First-principles data

Calculations on Ga4P2AsSb (R3m, #160) with r²SCAN yield an atomic volume of 23 Å^3/atom.
With r²SCAN, we obtain for Ba3NBi (P63/mmc) an atomic volume of 34 Å^3/atom.
Calculations on Cs3CdPb2F9 (P-3m1, #164) with r²SCAN yield an atomic volume of 21 Å^3/atom.
With LDA, we obtain for TaNb (Pm-3m) an atomic volume of 17 Å^3/atom.
Calculations on Ga2AlBAs4 (Pm, #6) with PET-MAD-S 1.6 (machine-learned potential) yield an atomic volume of 20 Å^3/atom.
Calculations on vacancy-ordered double perovskite Cs2SnI6 with MACE-MPA-0 (machine-learned potential) yield an atomic volume of 48 Å^3/atom. Measurements on it find a volume of 43.67 Å³/atom (293 K, diffraction).
With PET-MAD-S 1.6 (machine-learned potential), we obtain for CaMgSi (P-6m2, #187) (remark: doubtful: it relaxed to a cell whose proportions differ from the given one's by over 8%) an atomic volume of 25 Å^3/atom. As measured, CaMgSi (Pnma) has a volume of 22.93 Å³/atom (296 K, diffraction).
With PBE, we obtain for Ni3Al4 (C2/m, #12) an atomic volume of 14 Å^3/atom.
With PBE, we obtain for zincblende GaSb an atomic volume of 30 Å^3/atom.
With PBEsol, we obtain for LuAlB4 (Cmmm, #65) an atomic volume of 10 Å^3/atom. Experimentally, it has a volume of 9.88 Å³/atom (298 K, diffraction).
With r²SCAN, we obtain for zincblende GaAs an atomic volume of 23 Å^3/atom. When it is measured, the volume is 22.59 Å³/atom (diffraction).
With PBE, we obtain for Ba2ZrRuO6 (C2/m, #12) an atomic volume of 14 Å^3/atom.
With rVV10, we obtain for Pt2O2SeS (Pm, #6) an atomic volume of 15 Å^3/atom.
With LDA, we obtain for BiSbSTe2 (Pm, #6) an atomic volume of 30 Å^3/atom.
With LDA, we obtain for ScAlB2N4 (P3m1, #156) an atomic volume of 9 Å^3/atom.
Calculations on In2Al2PAs3 (Amm2) with PBEsol yield an atomic volume of 25 Å^3/atom.
With PBEsol, we obtain for LaNi2As2 (P4/nmm, #129) an atomic volume of 17 Å^3/atom.
With PBEsol, we obtain for GeSi11 (P1, #1) an atomic volume of 20 Å^3/atom.
Calculations on Co2GeSi (P21, #4) with PET-OMat-S (machine-learned potential) yield an atomic volume of 12 Å^3/atom.
With r2SCAN+D4, we obtain for In4Se3S (Pm) an atomic volume of 29 Å^3/atom.
Calculations on ZnCdSSe (I212121) with PET-OMat-S (machine-learned potential) yield an atomic volume of 25 Å^3/atom.
Calculations on orthorhombic NiGe with PET-OMat-S (machine-learned potential) yield an atomic volume of 14 Å^3/atom. As measured, it has a volume of 13.40 Å³/atom (diffraction).
Calculations on MnP-type CrP (Pnma, #62) with PBEsol yield an atomic volume of 12 Å^3/atom. Measurements on CrP (Pnma) find a volume of 12.47 Å³/atom (diffraction).
With rigid-ion Morse (force field), we obtain for rutile-type ZrO2 (P42/mnm, #136) an atomic volume of 13 Å^3/atom. When ZrO2 (P21/c) is measured, the volume is 11.74 Å³/atom (diffraction).
With SevenNet-0+D3(BJ) (machine-learned potential), we obtain for orthorhombic tridymite (SiO2) (C2221, #20) an atomic volume of 15 Å^3/atom. In experiments on it, the volume is 15.08 Å³/atom (diffraction).
With PET-OMat-S (machine-learned potential), we obtain for B11 TiAg an atomic volume of 17 Å^3/atom. As measured, TiAg (P4/mmm) has a volume of 17.17 Å³/atom (diffraction).
With PET-OMat-S (machine-learned potential), we obtain for trogtalite (CoSe2) an atomic volume of 17 Å^3/atom. As measured, CoSe2 (Pa-3) has a volume of 16.76 Å³/atom (diffraction).
With PW91, we obtain for TiSi (Cmmm) an atomic volume of 15 Å^3/atom.
Calculations on Ti2ZrNbSi8 (Cm, #8) with r²SCAN yield an atomic volume of 15 Å^3/atom.
With PBE, we obtain for VMo4 (Fmmm, #69) an atomic volume of 15 Å^3/atom.
With MACE-MPA-0 (machine-learned potential), we obtain for ZrPtGe2 (Pmn21, #31) an atomic volume of 18 Å^3/atom.
Calculations on SrNi2As2 (I4/mmm) with MACE-MPA-0 (machine-learned potential) yield an atomic volume of 18 Å^3/atom.